{"formula": "monoclinic Co1 Ge1 Ni1 Si1", "sg": "P21, monoclinic", "xc": "PET-MAD-S 1.6 (machine-learned potential)", "volume per atom [A^3/atom]": 12}
{"formula": "rhombohedral Ca-Sm compound CaSm", "sg": "R-3m, rhombohedral", "xc": "MACE-MPA-0 (machine-learned potential)", "volume per atom [A^3/atom]": 37}
{"formula": "tetragonal SrMoO4", "case": "+4.5% shear, axes [001] and [110]", "xc": "r²SCAN+rVV10", "strain energy [meV atom⁻¹]": 3.429, "shear stress τ [GPa]": 1.690}
{"formula": "PbSnO3", "sg": "Amm2", "case": "+1.5% biaxial strain in the (010) plane", "xc": "PET-MAD-S 1.6 (machine-learned potential)", "wavenumber of the lowest-lying optical phonon at the Brillouin zone centre (negative if imaginary) [cm⁻¹]": -66.29}
{"formula": "orthorhombic ordered Mo0.5W0.5O2", "sg": "Cmmm, orthorhombic", "xc": "revTPSS", "D(E) averaged from about 0.2 eV below to about 0.2 eV above E_F [states/eV per atom]": 0.281}
{"formula": "cubic Bi1 Fe1 O6 Sn1 Sr1", "sg": "F-43m, cubic", "xc": "CHGNet 0.3.0 (machine-learned potential)", "remark": "not the ground state", "wavenumber of the lowest-lying optical phonon at the Brillouin zone centre (negative if imaginary) [cm⁻¹]": -220.0}
{"formula": "α-LiAlO2", "sg": "R-3m", "case": "-1% uniaxial strain along [0001]", "xc": "DFT (r2SCAN)", "strain energy [meV atom⁻¹]": 0.680, "uniaxial stress (+ tensile, − compressive) [GPa]": -2.743}
{"formula": "fluorite ZrO2", "case": "at 12 GPa", "experiment": "ZrO2 (Fm-3m) at ambient pressure: volume 11.34 Å³/atom (diffraction)", "xc": "DFT (LDA)", "volume per atom [A^3/atom]": 10}
{"formula": "trigonal ordered Ge0.875Si0.125C", "sg": "P3m1, trigonal", "case": "(0001)-plane biaxial strain: -1.6%", "xc": "rev-vdW-DF2", "unit-cell parameter a [Å]": 2.942, "c lattice constant [Å]": 26.77, "D_calc [g cm⁻³]": 5.236, "mean nearest-neighbor separation [Å]": 1.876, "shortest Si–X distance (X in the first shell) [Å]": 1.814, "longest Si–X distance (X = first-shell neighbor) [Å]": 1.915}
{"formula": "trigonal Al1 B2 In1 N4", "sg": "P3m1, trigonal", "xc": "PET-OMat-S (machine-learned potential)", "B_0 [GPa]": 207}
{"formula": "CoAl", "sg": "Cm", "xc": "DFT (r2SCAN)", "magnetic moment [μB per atom]": 0.4}
{"formula": "rhombohedral Mn-Ni-Mg-Ga compound Mn2Ni4MgGa", "sg": "R-3m, rhombohedral", "xc": "vdW-DF-cx", "remark": "doubtful: it includes the strain energy of another functional's geometry", "ΔE_f [eV/atom]": -0.1}
{"formula": "rhombohedral tin phosphide SnP3", "sg": "R-3m, rhombohedral", "case": "uniaxially strained by +4.5% along [0001]", "xc": "DFT-PBE", "wavenumber of the lowest-lying optical phonon at the Brillouin zone centre (negative if imaginary) [cm⁻¹]": 72.63}
{"formula": "trigonal Pt2 Re2 Se1 Te7", "sg": "P3m1, trigonal", "xc": "r²SCAN+rVV10", "D_calc [g cm⁻³]": 9.486, "mean nearest-neighbor separation [Å]": 2.673, "unit-cell parameter a [Å]": 3.689, "c lattice constant [Å]": 25.77, "mean distance d_avg of the 6 nearest atoms from the Pt site [Å]": 2.698}
{"formula": "anatase-type SnO2", "sg": "I41/amd, tetragonal", "experiment": "SnO2 (rutile, P42/mnm): band gap 3.8 eV (powder, UV-vis-NIR diffuse reflectance)", "xc": "DFT (r2SCAN)", "calculated band-gap energy [eV]": 2.3}
{"formula": "PbTiO2S", "sg": "P4/mmm", "xc": "DFT (r2SCAN)", "D_calc [g cm⁻³]": 6.880, "mean nearest-neighbor separation [Å]": 2.237, "unit-cell parameter a [Å]": 3.947, "c lattice constant [Å]": 4.944, "mean distance d_avg of the 4 nearest atoms from the Pb site [Å]": 2.791}